Computed values

MACE-MPA-0 (machine-learned potential) predicts that Cd₂Mg₂SeTe₃ (space group No. 156) has a cell volume per atom of 34.0 Å3/atom.
PBEsol gives Pt7Ni2 (space group P-31m) (spins ferromagnetic) a cell volume per atom of 14.2 Å3/atom.
PET-OMat-S (machine-learned potential) gives TiTaCo₆ (space group No. 225) a cell volume per atom of 11.8 Å3/atom.
MACE-MPA-0 (machine-learned potential) predicts that cadmium silicon phosphide chalcopyrite (-1.5% biaxial strain in the (001) plane) has a cell volume per atom of 21.8 Å3/atom.
PBEsol predicts that AlB₄N₅ (space group No. 119) (-1.5% biaxial strain in the (100) plane) has a cell volume per atom of 6.5 Å3/atom.
r²SCAN gives La₄AgS₇ (space group No. 12) a cell volume per atom of 25.3 Å3/atom.
MACE-MPA-0 (machine-learned potential) gives Fe₅B₂Si (space group No. 140) (+1.6% uniaxial strain along [100]) a cell volume per atom of 9.6 Å3/atom.
HSE12 predicts that MgTiAg4 (space group Cmmm) (+0.75% uniaxial strain along [100]) has a cell volume per atom of 17.3 Å3/atom.
r2SCAN+rVV10 gives CuAl8 (space group I4/mmm) (+1% biaxial strain in the (001) plane) a cell volume per atom of 15.5 Å3/atom.
PBEsol gives FeMn₃Pt₃ (space group No. 1) a cell volume per atom of 13.3 Å3/atom.
BEEF-vdW predicts that HgZn₄S₂Te₃ (space group No. 160) (+0.5% biaxial strain in the (0001) plane) has a cell volume per atom of 27.8 Å3/atom.
PET-OMat-S (machine-learned potential) predicts that Sc₄RhCo₂Mg (space group No. 166) has a cell volume per atom of 17.2 Å3/atom.
r²SCAN gives SnTiSe4 (space group P-42c) a cell volume per atom of 30.1 Å3/atom.
LDA predicts that GeS (germanium monosulfide) (space group No. 51) has a cell volume per atom of 25.1 Å3/atom. As measured, GeS (Pnma) has a volume of 20.48 Å³/atom (diffraction).
r2SCAN+D3(BJ) predicts that PNO₂F₆ (space group No. 12) (+2% biaxial strain in the (001) plane) (remark: doubtful) has a cell volume per atom of 11.6 Å3/atom.
rev-vdW-DF2 gives As4Te3S3 (space group Cm) a cell volume per atom of 25.0 Å3/atom.
PBEsol gives Fe₉Al₃O₂ (space group No. 164) a cell volume per atom of 10.8 Å3/atom.
SevenNet-0 (machine-learned potential) gives 2H-copper aluminum oxide (space group No. 194) (+0.5% biaxial strain in the (10-10) plane) a cell volume per atom of 10.3 Å3/atom. Experimentally, unstrained CuAlO2 (P63/mmc) has a volume of 9.99 Å³/atom (diffraction).
HSE06 predicts that Sr2GeO4 (space group P21/c) has a cell volume per atom of 15.0 Å3/atom.
r²SCAN predicts that IrAuS₄ (space group No. 10) (+1.5% biaxial strain in the (001) plane) has a cell volume per atom of 19.4 Å3/atom.
r2SCAN+D3(BJ) predicts that Pd₅SnTe₂ (space group No. 139) (-2% biaxial strain in the (001) plane) has a cell volume per atom of 19.2 Å3/atom.
PBEsol gives Mg₂Sn₂S₃Se (space group No. 166) a cell volume per atom of 21.3 Å3/atom.
HSE06+D3(BJ) predicts that C12H12N2Te2 (space group P-1) (at 4 GPa) has a cell volume per atom of 9.2 Å3/atom. Experimentally, C12H12N2Te2 (P-1) at ambient pressure has a volume of 11.63 Å³/atom (93 K, diffraction).
HSE06 gives TiVCSi (space group No. 164) a cell volume per atom of 11.8 Å3/atom.